{"compound": "orthorhombic Mo2W2ZrHf", "space_group": "Imm2, orthorhombic", "method": "LAK", "remark": "doubtful: it includes the strain energy of another functional's geometry", "formation energy [eV per atom]": -0.10}
{"compound": "orthorhombic WGeO4", "space_group": "Pnna, orthorhombic", "system": "+1% equibiaxial strain in (010)", "method": "PET-OMAD-S (machine-learned potential)", "energy difference ΔE with respect to the unstrained lattice [meV/atom]": 1.526, "average in-plane normal stress (+ tensile, − compressive) [GPa]": 1.791}
{"compound": "orthorhombic HfCo2SiGe", "space_group": "Pbcm, orthorhombic", "method": "PBE", "calculated band gap on the k-point mesh, which may exceed the true gap (0 if below 0.1 eV) [eV]": 0.00}
{"compound": "cubic cesium lead chloride", "space_group": "Pm-3m, cubic", "system": "keeping the CsHgCl3 lattice", "method": "PET-OMat-S (machine-learned potential)", "G_Hill [GPa]": 12.73, "aggregate Young's modulus Y (VRH) [GPa]": 35.04, "C11 [GPa]": 103.8, "C12 [GPa]": 18.92, "C44 [GPa]": 3.90, "VRH Poisson's ratio": 0.376, "experimental value": "unstrained CsPbCl3 (Pm-3m): C44 5.04 GPa (by ultrasound); unstrained CsPbCl3 (cubic perovskite, Pm-3m): shear modulus 5.67 GPa (323 K, Hill average of single-crystal constants, pulse ultrasonic elastic constants), Poisson's ratio 0.373 (323 K, Hill average of single-crystal constants, pulse ultrasonic elastic constants)"}
{"compound": "trigonal ZnCdSSe", "space_group": "P3m1, trigonal", "system": "-1.2% equibiaxial strain in (0001)", "method": "SevenNet-0 (machine-learned potential)", "remark": "without LO-TO splitting", "top zone-centre optical mode [cm-1]": 266}
{"compound": "1T-tin diselenide", "space_group": "P-3m1, trigonal", "system": "+2.4% equibiaxial strain in (0001)", "method": "PBE+D3(BJ)", "volume [Å³ per atom]": 25.9, "experimental value": "unstrained SnSe2 (P-3m1): volume 25.73 Å³/atom (diffraction)"}
{"compound": "orthorhombic ZnEuSiSe4", "space_group": "Ama2, orthorhombic", "system": "+1% equibiaxial strain in (010)", "method": "LDA", "largest on-site spin moment [μB]": 6.634, "energy difference ΔE with respect to the unstrained lattice [meV/atom]": 0.964, "average in-plane normal stress (+ tensile, − compressive) [GPa]": 0.708}
{"compound": "monoclinic ordered Hf0.5Zr0.5N", "space_group": "C2/m, monoclinic", "method": "PBEsol", "volume [Å³ per atom]": 11.6}
{"compound": "tetragonal PdNi", "space_group": "P4/mmm, tetragonal", "system": "P4/mmm ordered phase, 22% dissimilar pairs", "method": "RPBE", "total magnetic moment per atom [μB/atom]": 0.45}
{"compound": "trigonal TaGeSi", "space_group": "P3_212, trigonal", "system": "+2% (11-20) biaxial strain, out-of-plane dimension fixed", "method": "PBE", "calculated electronic band gap [eV]": 0.00, "experimental value": "unstrained TaGeSi (phase not stated): band gap 0 eV (metallic, no gap)"}
{"compound": "CuInSSe", "space_group": "Pmm2", "system": "-2.25% uniaxial strain along [100], other dimensions held", "method": "HSEsol", "calculated electronic band gap [eV]": 0.89, "experimental value": "unstrained CuInSSe (alloy, I-42d): band gap 1.2 eV"}
{"compound": "monoclinic Y2GaBN4", "space_group": "Pm, monoclinic", "method": "PBEsol", "volume [Å³ per atom]": 11.7}
{"compound": "hexagonal AlW6SiC4", "space_group": "P-6m2, hexagonal", "system": "uniaxial [1-100] strain of +1%", "method": "r2SCAN", "electronic density of states near the Fermi level (within about 0.4 eV) [states/eV per atom]": 0.579}
{"compound": "antifluorite magnesium stannide", "method": "r2SCAN", "G_Hill [GPa]": 35.33, "aggregate Young's modulus Y (VRH) [GPa]": 84.56, "C11 [GPa]": 86.94, "C12 [GPa]": 26.20, "C44 [GPa]": 39.09, "VRH Poisson's ratio": 0.197, "experimental value": "shear modulus 34.2 GPa (single crystal, isotropic average of measured single-crystal elastic constants), C11 82.4 GPa, C12 20.8 GPa, C44 36.6 GPa"}
{"compound": "monoclinic In3Sc4N7", "space_group": "C2/m, monoclinic", "method": "optB88-vdW", "directionally averaged hole effective mass (harmonic mean) [m_e]": 0.466}
{"compound": "trigonal Pb2Si6C5Ge3", "space_group": "P3m1, trigonal", "method": "rev-vdW-DF2", "formation energy [eV per atom]": 0.35}
{"compound": "orthorhombic W2Cr2O9", "space_group": "Fddd, orthorhombic", "method": "r2SCAN", "total magnetic moment per atom [μB/atom]": 0.00}
{"compound": "HfMoC2", "space_group": "P4/mmm", "method": "PET-MAD-S 1.6 (machine-learned potential)", "remark": "without LO-TO splitting", "top zone-centre optical mode [cm-1]": 625}
{"compound": "antiperovskite PbSr3O", "method": "vdW-DF-cx", "G_Hill [GPa]": 39.53, "aggregate Young's modulus Y (VRH) [GPa]": 92.76, "C11 [GPa]": 95.88, "C12 [GPa]": 23.06, "C44 [GPa]": 41.75, "VRH Poisson's ratio": 0.173}
{"compound": "orthorhombic CSi2O6", "space_group": "C222, orthorhombic", "method": "PBEsol", "volume [Å³ per atom]": 11.7}
{"compound": "rhombohedral ordered OsGe0.25Si0.75", "space_group": "R3, rhombohedral", "method": "SevenNet-l3i5 (machine-learned potential)", "lowest zone-center optical phonon frequency (negative if imaginary) [cm-1]": 85.72}
{"compound": "trigonal Hf3S4Se2", "space_group": "P-3m1, trigonal", "method": "rev-vdW-DF2", "remark": "without LO-TO splitting", "top zone-centre optical mode [cm-1]": 323}
{"compound": "Mg8S7Se", "space_group": "P3m1", "method": "PBEsol", "volume [Å³ per atom]": 23.0}
{"compound": "Sc3InN4", "space_group": "R-3m", "system": "-2% biaxial strain in the (0001) plane", "method": "PBEsol", "directionally averaged hole effective mass (harmonic mean) [m_e]": 0.387, "energy difference ΔE with respect to the unstrained lattice [meV/atom]": 14.45, "average in-plane normal stress (+ tensile, − compressive) [GPa]": -10.10}
{"compound": "cubic perovskite calcium stannate", "space_group": "Pm-3m, cubic", "method": "MS2", "volume [Å³ per atom]": 13.0, "experimental value": "volume 10.97 Å³/atom (diffraction)"}
{"compound": "monoclinic Re2Mo2S5Se3", "space_group": "Pm, monoclinic", "method": "r2SCAN+rVV10", "electronic density of states near the Fermi level (within about 0.4 eV) [states/eV per atom]": 0.416}
{"compound": "orthorhombic indium oxide", "space_group": "Pbcn, orthorhombic", "method": "r2SCAN", "remark": "doubtful", "directionally averaged hole effective mass (harmonic mean) [m_e]": 2.282}
{"compound": "tetragonal HgBaAsF", "space_group": "P4/nmm, tetragonal", "method": "SevenNet-l3i5+D3(BJ) (machine-learned potential)", "G_Hill [GPa]": 19.05, "aggregate Young's modulus Y (VRH) [GPa]": 50.71, "C11 [GPa]": 96.95, "C12 [GPa]": 42.77, "C13 [GPa]": 36.55, "C33 [GPa]": 51.69}
{"compound": "trigonal Ga2ScYO6", "space_group": "P-3m1, trigonal", "system": "-3% equibiaxial strain in (10-10)", "method": "r2SCAN", "volume [Å³ per atom]": 11.4}
{"compound": "monoclinic Mo3TaN4", "space_group": "P2/m, monoclinic", "system": "uniaxial [001] strain of +2.25%", "method": "r2SCAN", "lattice parameter a [Å]": 4.922, "lattice constant b [Å]": 2.868, "c lattice constant [Å]": 5.848, "density [g/cm3]": 10.56, "mean nearest-neighbour distance [Å]": 2.198, "shortest center-to-vertex distance in the Ta coordination polyhedron [Å]": 2.201}
{"compound": "KNaSbNbO6", "space_group": "F-43m", "system": "+3% biaxial strain in the (110) plane, other dimensions held", "method": "PBE", "remark": "doubtful", "directionally averaged hole effective mass (harmonic mean) [m_e]": 1.531}
{"compound": "cubic cadmium oxide", "space_group": "F-43m, cubic", "system": "+2% equibiaxial strain in (110)", "method": "MACE-MPA-0 (machine-learned potential)", "lowest zone-center optical phonon frequency (negative if imaginary) [cm-1]": 287.4}